1. In3NAs2 [P3m1], C substituting for N, 1 in 4: revTPSS (remark: doubtful: it includes the strain energy of another functional's geometry) substitution energy E_sub 1.43 eV
2. TiRuO4 [Cmmm], (010) surface, 6.7 Å film: GGA-PBE density of states N(E) averaged over approximately EF ± 0.2 eV 0.505 states/eV per atom, spin polarization near the Fermi level -32.97 %, largest local spin magnetic moment μ_spin 0.866 μ_B
3. monoclinic TaPt3S2Se6 [No. 6], nitrogen replacing sulfur (next to 2 Pt and 1 Ta), 1 in 6: GFN1-xTB (tight binding) density of states N(E) averaged over approximately EF ± 0.4 eV 0.320 states/eV per atom
4. tetragonal InYAl2N4 [No. 111], neutral yttrium vacancy, 32-atom cell: GGA-PBE (remark: doubtful) largest local spin magnetic moment μ_spin 0.228 μ_B
5. rutile VO2 [P42/mnm]: r2SCAN meta-GGA atomic volume 9.8 Å^3/atom; vs experiment: volume = 9.77 Å³/atom (diffraction)
6. In3GaSe4 [Pm], sheet, 1 layer: HSEsol (remark: doubtful) VBM depth below vacuum 6.56 eV
7. α-NaFeO2-type SrHfN2 [R-3m], (11-20) surface, 6.6 Å film: DFT-LDA average nearest-neighbour interatomic distance 2.157 Å, z_max − z_min of the slab's atomic positions 5.470 Å, min. internuclear distance 2.012 Å
8. monoclinic Ta2O5 [No. 8], neutral tantalum self-interstitial, 42-atom cell, Ta-rich: r2SCAN meta-GGA formation energy E_f 2.41 eV